DFT results

Formula  Symmetry  System  Functional  Remark  Result  expt.
Ca2MgSi2O7  P-42_1m, no. 113  -  revPBE+D3  -  calculated least direct gap 5.20 eV  -
rutile SnO2  -  -  r2SCANh  -  calculated least direct gap 2.79 eV  band gap 3.6 eV (bulk)
Tl3PS4  Pnma, no. 62  -  r2SCAN  -  volume 27.7 Å³ per atom  volume 26.53 Å³/atom (diffraction)
brownmillerite-type Ca2Fe2O5  -  -  HSEsol  -  volume 12.1 Å³ per atom  volume 12.40 Å³/atom (diffraction)
cotunnite-type SrH2  Pnma  -  PBEsol  -  lattice constant a 6.242 Å; lattice constant b 3.809 Å; lattice constant c 7.195 Å  a = 6.382, b = 3.874, c = 7.322 Å (powder X-ray diffraction, on the paper's own axes)
rocksalt SnTe  Fm-3m, no. 225  -  r2SCAN+rVV10  -  energy of formation -0.28 eV per atom  formation enthalpy -60.67 kJ/mol, or -0.3144 eV/atom (298 K, mass spectrometry of the vapour)
skutterudite CoAs3  -  based on the r2SCAN crystal structure  r2SCANh  -  calculated least direct gap 0.64 eV  band gap 0.25 eV (skutterudite, approximate)
MgGa2S4  C2/c, no. 15  -  r2SCAN+rVV10  -  cohesive energy 3.97 eV per atom  -
α-NiS  -  -  PBE+U  -  bulk modulus 93 GPa  bulk modulus 156 GPa (NiAs type, isothermal, powder XRD)
CuAs2O4  P4_2/mbc, no. 135  -  optB88-vdW  -  net moment 0.14 μB per atom  net moment 0.15 μB/atom (at 1.85 K, by SQUID magnetometry, on randomly oriented crystals)
A15 V3Sn  Pm-3n, no. 223  -  PBE+D3  -  energy of formation -0.09 eV per atom  formation enthalpy -66.9 kJ/mol (cubic, 298 K)
FeSb2O4  P4_2/mbc, no. 135  -  r2SCAN+D3  D3 may have made this false  lattice constant a 8.594 Å; lattice constant c 5.854 Å  a = 8.59, c = 5.92 Å (diffraction)
Bi2I4O13  P2_12_12_1, no. 19  -  revTPSS  -  volume 15.9 Å³ per atom  volume 15.62 Å³/atom (163 K, diffraction)
V2AlC MAX phase  -  -  LAK  the same as without the splitting, since it is a metal in LAK  highest phonon at Γ with LO-TO splitting 697 cm⁻¹  -
Y-123 (Ba2YCu3O7)  -  -  r2SCAN+rVV10  -  cohesive energy 5.29 eV per atom  -
Ba2B6O9(OH)4  P2_1, no. 4  -  PBEsol  -  lattice constant a 6.784 Å; lattice constant b 8.698 Å; lattice constant c 8.435 Å; cell angle β 100.87 degrees  -
alamosite (PbSiO3)  -  -  r2SCAN+D3  -  lattice constant a 11.170 Å; lattice constant b 7.014 Å; lattice constant c 12.928 Å; cell angle β 119.66 degrees  a = 11.195, b = 7.037 Å (single crystal, single-crystal X-ray diffraction, on the paper's own axes)
zincblende ZnTe  -  -  vdW-DF-cx  -  energy of formation -0.39 eV per atom  formation enthalpy -30 kcal/mol, or -0.65 eV/atom (298 K)
B2 ScAl  Pm-3m  -  r2SCANh  -  energy of formation -0.48 eV per atom  -
B2 TlBr  -  -  B3LYP  -  isotropic shear modulus 5.09 GPa; isotropic Young's modulus 13.9 GPa; isotropic Poisson's ratio 0.367; elastic constant C11 34.0 GPa; elastic constant C12 9.2 GPa; elastic constant C13 9.2 GPa  shear modulus 8.96 GPa (CsCl type, single crystal, 298 K, Hill average of single-crystal constants, ultrasonic pulse), Young's modulus 23 GPa, Poisson's ratio 0.33, C11 37.6 GPa (cubic, single crystal, 298 K), C12 14.8 GPa (single crystal, 293 K, ultrasonic)
KTP-type RbTiO(PO4)  -  -  RPBE  -  isotropic shear modulus 39.9 GPa; isotropic Young's modulus 99.9 GPa; isotropic Poisson's ratio 0.252; elastic constant C11 114 GPa; elastic constant C12 37.8 GPa; elastic constant C13 40.9 GPa  -
α-SnSe  -  -  MS2  -  elastic constant C33 40.4 GPa; elastic constant C44 41.6 GPa; elastic constant C66 19.2 GPa  -
Fe2P  P-62m  -  HSE06+D3  -  spin moment of Fe 2.99 μB  ordered moment 2.2 μB (for Fe, the largest, at the site with five P neighbours, by neutron diffraction)
scheelite-type KIO4  -  -  PBE+D3  of the electrons alone, at long wavelengths  refractive index 1.67; birefringence 0.0395  refractive index 1.6205 (tetragonal, at 589 nm)